Calculated properties

Co2CuAl2 (I4/mmm), (110) surface, 4.0 Å film by vdW-DF2 (remark: doubtful: it includes the strain energy of another functional's geometry) -> γ$_{surf}$ 1.18 J/m^2
trigonal MgPb$_{2}$S$_{2}$Se (P$\bar{3}$m1) by GGA-PBEsol (remark: doubtful: the gap is so narrow that the bands may be inverted) -> effective mass of electrons 0.25 m_e
Fe$_{5}$CoNi$_{4}$, slab model of the (110) surface, thickness ≈ 8 Å, indexed as {310} in the underlying tetragonal cell, Pd substituted for the outermost Fe by v2-sregTM -> magnetization M 1.60 μB/atom
La2Pt3NiIn2 (P3m1), (11-20) surface, 6.9 Å film by HSE -> work function 3.32 eV
tetragonal MgTiZn (P4/nmm), (001) face, 10.3 Å thick film by r²SCAN -> γ$_{surf}$ 0.73 J/m^2
orthorhombic Ti$_{2}$As (Pnma) by r²SCAN -> lattice constant a 6.622 angstrom, unit cell dimension b 3.520 angstrom, unit cell dimension c 8.201 angstrom, ρ 5.929 g/cm3, avg. NN distance r$_{NN}$ 2.569 angstrom, shortest interatomic distance 2.534 angstrom
tetragonal CuAsO$_{4}$ (I$\bar{4}$), neutral H interstitial, simulation box of 24 atoms by SCAN+rVV10 -> total magnetic moment per cell 1 μB, largest single-site spin moment (m$_{max}$) 0.705 μB
tetragonal HfZrTi$_{2}$N$_{4}$ (P4mm), (110) face, 4.4 Å thick film by HSE -> density of electronic states g(E) within roughly 0.2 eV on either side of the Fermi level 0.366 states/eV per atom
M-type GdTaO4 (C2/c), La substituting for Ta, 1 in 4 by HSE (remark: doubtful: it includes the strain energy of another functional's geometry) -> substitution energy E$_{sub}$ 4.78 eV
monoclinic K$_{3}$RbNa$_{2}$Ir$_{2}$Br$_{12}$ (Cm) by GGA-PBEsol (remark: doubtful) -> effective mass of electrons 0.90 m_e
monoclinic Mn$_{2}$CoS$_{6}$ (C2/m) by HSE12s -> magnetization M 0.56 μB/atom
rhombohedral HfNb$_{2}$Cr$_{2}$N$_{5}$ (R3m), Mo substituting for Cr (site 1 of 2), on 1 of 8 sublattice sites by r2SCAN+rVV10 -> largest single-site spin moment (m$_{max}$) 2.407 μB
monoclinic Be$_{2}$Ge$_{2}$PSb$_{3}$ (C2) by MACE-MPA-0+D3(BJ) (machine-learned potential) -> G$_{H}$ 28.59 GPa, Young's modulus (Voigt–Reuss–Hill average) 75.42 GPa, highest Γ-point phonon frequency of the simulation cell 543.2 1/cm, ν (Hill average) 0.319, longitudinal wave velocity of the polycrystalline aggregate 4.585 km/s, S-wave velocity of the polycrystalline material 2.364 km/s
monoclinic Cd$_{5}$ZnS$_{3}$Te$_{3}$ (Cm) by GGA-PBEsol -> calculated max. energy gap near E$_{F}$ 0.592 eV, calculated E$_{LUMO}$ − E$_{HOMO}$ 0.592 eV
tetragonal ZrNb$_{3}$C$_{2}$N$_{2}$ (P4/mmm), (110) face, 4.5 Å thick film by GGA-PBEsol -> calculated energy gap 0.00 eV
hexagonal KZnP (P6$_{3}$/mmc) by HISS -> calculated energy gap 1.98 eV
orthorhombic Ca$_{4}$ZnCu$_{5}$Al$_{2}$ (Amm2) by r²SCAN -> bulk modulus K 65 GPa
Bi3InO6 (R-3), As substituting for O (4-fold site), 1 in 24 by evGW0@r2SCAN -> calculated E$_{LUMO}$ − E$_{HOMO}$ 1.362 eV
monoclinic Ti$_{8}$C$_{4}$O$_{3}$ (C2/m), neutral missing Ti atom (next to 2 C and 3 O), 30-atom supercell, referenced to the pure elements by MACE-MPA-0 (machine-learned potential) -> ΔE$_{f}$ 2.89 eV
tetragonal ScPd$_{5}$Zn$_{4}$ (P4/mmm), (110) face, 9.0 Å thick film by HSE (remark: doubtful: it includes the strain energy of another functional's geometry) -> γ$_{surf}$ 1.10 J/m^2
orthorhombic Zn$_{3}$STe$_{2}$ (C222), neutral Zn interstitial, 24-atom supercell, referenced to the pure elements by GGA-PBEsol -> ΔE$_{f}$ 1.78 eV
monoclinic MgMoO$_{4}$ (magnesium molybdate) (C2/c) by HSE06+D3 -> calculated smallest direct gap 4.673 eV; vs expt.: MgMoO4 (C2/m): optical gap = 4.97 eV (the energy at which the edge's Urbach tails converge, from 100 to 500 K, by optical absorption, on a single crystal)
orthorhombic VWAsP (Pmn2$_{1}$), (010) face, 11.4 Å thick film by GGA-PBEsol -> density of electronic states g(E) within roughly 0.2 eV on either side of the Fermi level 0.555 states/eV per atom
Cd2SSe (R3m) by HSE -> calculated energy gap 1.66 eV
cubic ZrNbMn$_{2}$ (Fm$\bar{3}$m), Ta substituting for Nb, on 1 of 8 sublattice sites by BEEF-vdW -> density of electronic states g(E) within roughly 0.4 eV on either side of the Fermi level 0.883 states/eV per atom, degree of spin polarisation around E$_{F}$ -24.13 %, largest single-site spin moment (m$_{max}$) 0.380 μB
hexagonal LaRh$_{6}$Sn$_{4}$ (P$\bar{6}$m2), In substituting for Sn (6-fold site), x_In = 12.5% by GGA-PBEsol -> density of electronic states g(E) within roughly 0.4 eV on either side of the Fermi level 0.518 states/eV per atom
chalcopyrite CuBS$_{2}$, Te substituting for B, on 1 of 8 sublattice sites by GGA-PBEsol -> substitution energy E$_{sub}$ 3.84 eV
trigonal Sc$_{6}$RuTe$_{2}$ (P31m), Mo substituting for Sc (11-fold site), on 1 of 18 sublattice sites by r2SCAN+SOC (remark: doubtful: it includes the strain energy of another functional's geometry) -> substitution energy E$_{sub}$ 2.15 eV
MgMoF6 (C2/m), sheet, 1 layer by r2SCAN+D3(BJ) -> EA 6.03 eV
tetragonal Rb$_{2}$KPdF$_{6}$ (I4/m), neutral missing Rb atom, simulation box of 30 atoms by optB88-vdW -> density of electronic states g(E) within roughly 0.4 eV on either side of the Fermi level 0.374 states/eV per atom
orthorhombic Ga$_{2}$Al$_{3}$PAs$_{4}$ (Imm2), neutral missing Ga atom (next to 4 As), 30-atom supercell, referenced to the pure elements by GGA-PBEsol -> ΔE$_{f}$ 3.70 eV
tetragonal YZn$_{2}$Ga$_{2}$ (I4/mmm), (100) face, 10.1 Å thick film by r2SCAN+D3(BJ)-ATM -> work function 4.18 eV